First-principles data

* Pd2RuMg3Ge3 (P-62m): PBEsol density of states within about 0.2 eV of the Fermi level 0.451 states/eV per atom
* Ga4V5 (I4/mmm), +2.25% equibiaxial strain in (001): r²SCAN volume 14.3 Å³ per atom
* IrZrSi (Pnma), constrained to the NbIrSi lattice: r²SCAN+SOC density of states within about 0.4 eV of the Fermi level 0.480 states/eV per atom
* cubic Na3SbSe4 (I-43m): PBEsol volume 25.3 Å³ per atom [experiment: volume = 26.38 Å³/atom (diffraction)]